First-principles data

With PET-MAD-S 1.6 (machine-learned potential), we obtain for tetragonal Pb2SbBr (P4/mmm, No. 123) a formation energy of -0.33 eV/atom.
With PBEsol, we obtain for monoclinic Ge2Sb2Se2Te3 (Cm, No. 8) (ε_biax = +1.5% in the (100) plane, all other strains zero) an energy relative to the unstrained cell of 4.019 meV/atom and a mean in-plane stress, positive in tension of 1.588 GPa.
Calculations on trigonal In2Ga3AuAs6 (P3m1, No. 156) with LDA yield a formation energy of -0.14 eV/atom.
With SevenNet-l3i5 (machine-learned potential), we obtain for hexagonal Ag3Sn (P-6m2, No. 187) a volume of 20.3 Å³/atom. Measurements on Ag3Sn (Pmmn) find a volume of 18.49 Å³/atom (diffraction).
With PBE, we obtain for cubic perovskite PbCrO3 (Pm-3m) (on the lattice of PbTiO3) a mean distance to the nearest neighbour of 2.149 Å and a mean distance from the Cr site to its 6 nearest neighbours of 1.984 Å.
Calculations on tetragonal Ga2PSb (P-4m2, No. 115) (biaxial ε∥ = -2.4%, (001) plane) with PW91 (remark: doubtful: so small a gap may close between the k-points) yield a theoretical band gap of 0.02 eV.
Calculations on AgCu5Cl6 (P3m1) (+1.5% uniaxial strain along [11-20]) with LDA yield a theoretical band gap of 0.36 eV.
With PET-OMAD-S+D3(BJ) (machine-learned potential), we obtain for tetragonal CaSn2ZnO4 (I4mm, No. 107) (biaxial ε∥ = +1%, (001) plane) an energy relative to the unstrained cell of 1.391 meV/atom and a mean in-plane stress, positive in tension of 1.322 GPa.
Calculations on monoclinic elemental silicon (C2/m, No. 12) (at 10 GPa) with SCC-DFTB (tight binding) (remark: doubtful) yield a density of states within about 0.4 eV of the Fermi level of 0.444 states/eV per atom and an enthalpy relative to the Pm-3m structure of -0.29 meV/atom.
Calculations on trigonal Sc2Ge2Se5 (P-3m1, No. 164) with LDA yield an electron effective mass of 0.23 m_e.
Calculations on cubic stannous telluride (+0.8% uniaxial deformation along [110]) with r²SCAN yield a density of 6.292 g/cm³, a mean distance to the nearest neighbour of 3.187 Å, a shortest distance from Sn to its first shell of neighbours of 3.187 Å, a longest distance from Sn to its first shell of neighbours of 3.194 Å and a mean transverse strain of -0.229 %. When unstrained SnTe (cubic, Fm-3m) is measured, the density is 6.5 g/cm³ (298 K).
With PET-OMat-S (machine-learned potential), we obtain for monoclinic RbInBr4 (P2_1/c, No. 14) a shear modulus (Hill average) of 6.74 GPa, a Young's modulus (Hill average) of 17.17 GPa, a Poisson's ratio (Hill average) of 0.275, a longitudinal speed of sound in a polycrystal of 2.365 km/s, a transverse speed of sound in a polycrystal of 1.318 km/s and an elastic Debye temperature of 131.0 K.